Calculated properties

We ran MACE-MPA-0+D3(BJ) (machine-learned potential) on beta-CdH2O2 (-0.5% axial strain in the [0001] direction) (remark: without LO-TO splitting) and found that its highest Γ-point phonon frequency is 3713 cm⁻¹. In the lab, unstrained CdH2O2 (P-3m1) shows a highest zone-centre phonon of 3607 cm⁻¹ (powder, infrared absorption).
We ran MACE-MPA-0 (machine-learned potential) on WC-type niobium nitride (+1% axial strain in the [0001] direction) (remark: without LO-TO splitting) and found that its highest Γ-point phonon frequency is 539 cm⁻¹.
When CuPt-ordered InGaAs2 (R3m) (-0.5% biaxial strain in the (0001) plane) is calculated with PET-OMAD-S (machine-learned potential) (remark: without LO-TO splitting), the highest Γ-point phonon frequency is 241 cm⁻¹.
When In2GaAs3 (I-4m2) (+2.4% biaxial strain in the (001) plane, other dimensions held) is calculated with DFT (PBEsol) (remark: without LO-TO splitting), the highest Γ-point phonon frequency is 226 cm⁻¹.